Computed values

We ran PBEsol on Ge₂STe in Cm and found that its a is 7.090 angstrom, its b-axis length is 3.975 angstrom and its cell length c is 6.800 angstrom.

We ran PBE on the Mo_W defect in D019 WCo₃ in P6₃/mmc (1 out of 6) and found that its substitution energy is 0.10 eV.

We ran PBE on the (010) surface of GeSnO4 in Cmmm (6.6 Å film) and found that its computed E_gap is 1.36 eV.

We ran PBE on Si3GeN4O2 in P1 and found that its static k value is 6.6.

When the V_Si (q = 0) defect in orthorhombic tridymite (SiO₂) in C222₁ (36-atom simulation cell) is calculated with PBEsol, the cell spin magnetic moment is 1.999 Bohr magnetons and the largest atomic spin magnetic moment is 0.704 Bohr magnetons.

We ran r2SCAN+rVV10 on the Ni_Ga defect in AlGa₃P₄ in P4̄3m (1 out of 12) and found that its cell spin magnetic moment is 2.999 Bohr magnetons and its largest atomic spin magnetic moment is 1.255 Bohr magnetons.

When the Nᵢ (q = 0) defect in HfTiN in Pmn2₁ (24-atom cell, chemical potentials of the pure elements) is calculated with PBE, the formation energy E_f is -2.64 eV.

We ran PBE on an Al₂CS(112̄0) slab in R3m (thickness t = 10.4 Å) and found that its computed E_gap is 0.95 eV.

When Y₅InN₆ in C2/m is calculated with PBE, the average distance between Y and its 6 nearest neighbours is 2.435 angstrom.

We ran r²SCAN on SnSiGe2S4Se4 in Pm and found that its computed E_gap is 0.00 eV.

We ran PBEsol on an AlVC₂(112̄0) slab in R3m (thickness t = 6.5 Å) and found that its surface formation energy is 2.15 J/m2.

We ran LDA on a 2D sheet of ScHO₂ in Cmc2₁ (1L) and found that its EA is 1.32 eV.

When In substituting for Sn in ThCoSn in P-62m (1 in 9) is calculated with PBEsol, the substitution energy is 0.45 eV.

We ran PBEsol on Ti₂TaRu₃ in Cmmm and found that its computed E_gap is 0.00 eV.

We ran PBE0@PBE on a 2D sheet of Zr₃S₄Se₂ in C2/m (1L) and found that its EA is 4.50 eV.

When a 2D sheet of HfSnSe₄ in P2/m (layer count 3) is calculated with LDA, the electron work function is 6.06 eV.

When the (001) surface of W2Mo5 in C2/m (15.5 Å film) is calculated with PBEsol, the electron work function is 4.01 eV.

When Sc₂InN₃ in P3̄m1 is calculated with BLYP, the cell volume per atom is 12.5 Å³ per atom.

When a TiMn₂Sn(100) slab in Ama2 (thickness t = 6.6 Å) is calculated with PBEsol, the avg. NN distance rNN is 2.487 angstrom, the film thickness t from the outermost nuclear positions is 4.967 angstrom and the minimum nearest-neighbour distance is 2.378 angstrom.

When NiAl5 in P2/m is calculated with LDA (remark: doubtful: it includes the strain energy of another functional's geometry), the formation energy from the elements is -0.16 eV/atom.

When CsKGe₂I₆ in R3m is calculated with r²SCAN, the cell volume per atom is 44.5 Å³ per atom.

When Cd0.2Zn0.8Se (alloy, zincblende, F-43m) is measured, the band gap is 2.37 eV (film, 300 K, spectroscopic ellipsometry). We ran vdW-DF-cx on CdZn₄Se₅ in I4̄m2 and found that its computed direct gap Eg,dir is 1.245 eV.

We ran LDA on BeHg₃Zn₂S₆ in Cm and found that its computed width of the largest electronic gap close to EF is 0.314 eV and its computed HOMO-LUMO gap is 0.314 eV.

We ran r²SCAN on CdZnO₂ in Cmmm and found that its computed E_gap is 0.45 eV.